First-principles data

Q: What does HSE06@PBE give for the (110) surface of 3C-SiC (space group F-43m) (6.2 Å film, hydrogen-capped)?
A: The electron affinity χ is 2.32 eV.

Q: What does r2SCAN+D3(BJ) give for a 2D sheet of MgCd2Cl6 (space group P-31m) (1L)?
A: The electron affinity χ is 3.46 eV.

Q: What does PBEsol give for a (0 1 0) slab of SnGeS2 (space group Cm) (5.8 Å thick layer)?
A: The electron affinity χ is 4.00 eV.

Task: estimate the PBE result for the (001) surface of SnS2 (space group Fd-3m) (10.6 Å film).
Answer: electron affinity χ 5.15 eV
Experimentally, SnS2 (2H polytype, hexagonal layered, P-3m1) has an electron affinity of 4.16 eV (single crystal, (001) face, 300 K, IPES and XPS secondary electron cut-off).